Simulation summary

crystal & space group & experiment & functional & remark & result \\
\hline
CsTlSiSe$_{3}$ & P$\bar{1}$ & - & r2SCAN+rVV10 & - & average partial charge on cesium by Bader partitioning 0.81 e; average partial charge on thallium by Bader partitioning 0.54 e; average partial charge on silicon by Bader partitioning 2.21 e; average partial charge on selenium by Bader partitioning -1.19 e \\
iodosodalite (Na$_{4}$Al$_{3}$Si$_{3}$O$_{12}$I) & - & - & r2SCAN & - & per-atom electron population of the occupied Al(3p) states 0.7; barycentre of the filled part of the Al 3p band referenced to the valence band edge E$_{v}$ -3.73 eV; per-atom electron population of the occupied Si(3p) states 0.9; barycentre of the filled part of the Si 3p band referenced to the valence band edge E$_{v}$ -4.25 eV; per-atom electron population of the occupied O(2p) states 5.2; barycentre of the filled part of the O 2p band referenced to the valence band edge E$_{v}$ -2.67 eV \\
LaS & P6$_{3}$/mmc & LaS (Fm-3m): volume = 24.24 Å³/atom (diffraction) & r2SCAN+rVV10 & - & cell volume per atom 25.6 Å³/atom \\
Sr$_{2}$ZnSbAs & Cmc2$_{1}$ & - & r2SCAN+rVV10 & - & elastic tensor component C$_{44}$ 17.0 GPa; elastic tensor component C$_{55}$ 35.7 GPa; elastic tensor component C$_{66}$ 35.0 GPa \\
Pt$_{3}$Au$_{2}$Ga$_{8}$ & Cmmm & - & r2SCAN & - & per-atom electron population of the occupied Ga(4p) states 2.0; occupied Ga 4p band center relative to the Fermi level -4.43 eV \\
RbLaIn$_{2}$Cl$_{6}$ & R3 & - & r2SCAN+rVV10 & - & convex hull distance ΔE$_{hull}$ 94 meV atom⁻¹; atomization energy per atom 3.76 eV atom⁻¹; density 3.38 g/cc \\
K$_{4}$VP$_{2}$S$_{9}$ & Pna2$_{1}$ & volume = 26.17 Å³/atom (180 K, diffraction) & r2SCAN+rVV10 & - & cell volume per atom 25.7 Å³/atom \\
Ba3Au2In3 & Cmcm & - & r2SCAN & - & theoretical E$_{gap}$ 0.00 eV \\
Y$_{2}$Co$_{3}$Ga$_{9}$ & Cmcm & - & r2SCAN & - & formation energy from the elements -0.46 eV atom⁻¹ \\
Pd$_{2}$Cu$_{9}$Au & P4/mmm & - & r2SCAN & - & average interband ε₂ between 800 and 2500 nm 34 \\
ZnGa$_{2}$Te$_{3}$S & P1 & - & r2SCAN+rVV10 & - & average Bader volume of Zn 16.1 Å3; average Bader volume of Ga 16.6 Å3; average Bader volume of Te 38.5 Å3; average Bader volume of S 29.2 Å3 \\
La$_{2}$Ni$_{3}$ & Cmce & - & r2SCAN & - & ε$_{1}$ at 633 nm -2.8; Im(ε) at 633 nm 26 \\
BaBe$_{2}$SnCl$_{8}$ & R$\bar{3}$ & - & r2SCAN+rVV10 & - & hole effective mass in the ab plane 2.6 mₑ; hole effective mass along the c axis 8.4 mₑ \\
Li$_{2}$CaZrSe$_{4}$ & P2/m & - & r2SCAN & - & electron DOS effective mass 0.84 mₑ; effective density of states at the conduction band edge at room temperature 1.9e+19 cm^-3; energy difference between the first and second conduction bands 1.29 eV; hole effective mass 0.77 mₑ; m$_{dh}$* 2.0 mₑ; effective density of states for holes at room temperature 7e+19 cm^-3 \\
Ag$_{3}$Po$_{2}$Cl$_{2}$ & C2/m & - & r2SCAN+rVV10 & - & Drude plasma energy ħΩ_p 2.83 eV; root-mean-square Fermi velocity 4.17 ×10⁵ m/s; electrical resistivity times electron MFP 29.5 ×10⁻¹⁶ Ω m²; min. plasma freq. 1.72 eV; Drude plasma energy (maximum over directions) 3.85 eV; best-axis ρλ 17.9 ×10⁻¹⁶ Ω m² \\
KVBr3 & P63/mmc & - & HSE06 & - & theoretical lowest direct bandgap 4.07 eV \\
C$_{9}$H$_{14}$N$_{2}$O$_{2}$ & P2$_{1}$ & - & r2SCAN+rVV10 & - & average partial charge on carbon by Bader partitioning 0.47 e; average partial charge on hydrogen by Bader partitioning 0.07 e; average partial charge on oxygen by Bader partitioning -1.25 e; average partial charge on nitrogen by Bader partitioning -1.31 e \\
PrRhIn & P$\bar{6}$2m & - & r2SCAN & - & Rh–In nearest-neighbor distance 2.78 Å; Pr–Rh nearest-neighbor distance 3.07 Å \\
YSc$_{5}$Ag$_{4}$ & P4/mmm & - & r2SCAN & - & bare Drude plasma energy 3.51 eV; minimum principal-axis bare plasma energy ħω_p,min 1.45 eV; lowest plasmon frequency 11.35 eV; plasmonic FOM (−Re ε/Im ε) at 633 nm 0.31; solar absorptance of an opaque sample 42 %; luminous transmittance of a 10 nm thick film 42 % \\
La5Sn3P & P63/mcm & - & r2SCAN & - & DOS at the Fermi level (SOC included) 0.14 per eV per atom \\
K$_{2}$NdTmS$_{4}$ & P2/m & - & r2SCAN+rVV10 shifted to the HSE06 gap & - & RI (long-wavelength limit) 2.17; electronic contribution to the dielectric constant 4.69; n at 589 nm 2.27; birefringence Δn at long wavelengths 0.114; 589 nm birefringence 0.145; Abbe number 15 \\
Au6ZnGe & I4/mmm & - & r2SCAN & - & reflectance at a wavelength of 450 nm 57 %; reflectance at a wavelength of 550 nm 63 %; reflectance at a wavelength of 633 nm 73 %; reflectance at a wavelength of 650 nm 75 % \\
Sr$_{2}$NiAgSn$_{4}$ & Amm2 & - & r2SCAN & - & elastic tensor component C$_{44}$ 23.3 GPa; elastic tensor component C$_{55}$ 36.0 GPa; elastic tensor component C$_{66}$ 30.7 GPa \\
RbSc$_{5}$Se$_{8}$ & C2/m & - & r2SCAN with spin–orbit coupling & - & SO split-off energy 0.39 eV; hole-band spin splitting 0.00 meV; VB spin-splitting coefficient α 0.00 eV Å; spin-splitting energy ΔE (CB) 0.00 meV; spin-splitting coefficient α for conduction electrons 0.00 eV Å \\
Ti$_{4}$W$_{2}$In$_{3}$C$_{3}$ & C2/c & - & r2SCAN & - & average Bader volume of Ti 9.9 Å3; average Bader volume of W 16.4 Å3; average Bader volume of In 22.8 Å3; average Bader volume of C 11.7 Å3 \\
La$_{2}$YScTe$_{4}$ & P2/m & - & r2SCAN+rVV10 & - & DOS at the Fermi level (SOC included) 0.64 per eV per atom \\
Ba$_{2}$AuAl$_{2}$ & C2/c & - & r2SCAN & - & Au–Al nearest-neighbor distance 2.58 Å; Ba–Au nearest-neighbor distance 3.48 Å \\
AgCrF$_{6}$ & P$\bar{1}$ & - & r2SCAN+U & - & mean Ag spin moment together with the spin it induces in its surroundings 1 Bohr magnetons; mean Cr spin moment together with the spin it induces in its surroundings 2 Bohr magnetons \\
tetragonal CsTcO$_{4}$ & - & - & r2SCAN & - & convex hull distance ΔE$_{hull}$ 5 meV atom⁻¹; atomization energy per atom 4.91 eV atom⁻¹; density 3.83 g/cc \\
Ag$_{2}$Cr$_{3}$TaS$_{8}$ & P2/m & - & r2SCAN & - & antiferromagnetic transition temperature 92 K; T$_{MF}$ 153 K; paramagnetic Curie–Weiss temperature 46 K; magnon energy bandwidth 36 meV; maximum magnon velocity v$_{max}$ 7.3 km s⁻¹; minimum spin-wave velocity 1.8 km s⁻¹ \\
LaNiCu$_{2}$Zn & Imm2 & - & r2SCAN & metallic, and in good metals electrons carry most of the heat & K/G 4.03; longitudinal speed of sound 4.05 km s⁻¹; speed of sound (transverse waves) 1.75 km s⁻¹; v$_{m}$ 1.97 km s⁻¹; Debye temp. 229 K; minimum lattice thermal conductivity 0.64 W m-1 K-1 \\
Mg(IO3)2·4H2O & P21/c & - & r2SCAN+rVV10 shifted to the HSE06 gap & - & photon energy at which the direct absorption coefficient reaches 1 μm⁻¹ 5.77 eV; theoretical absorption onset relative to the band gap 0.07 eV; photon energy at which the direct absorption coefficient reaches 10 μm⁻¹ 5.84 eV; coefficient of direct absorption for 589 nm light 0.00 per μm; photovoltaic efficiency limit of a 0.5 μm film from direct optical transitions 0.0 % \\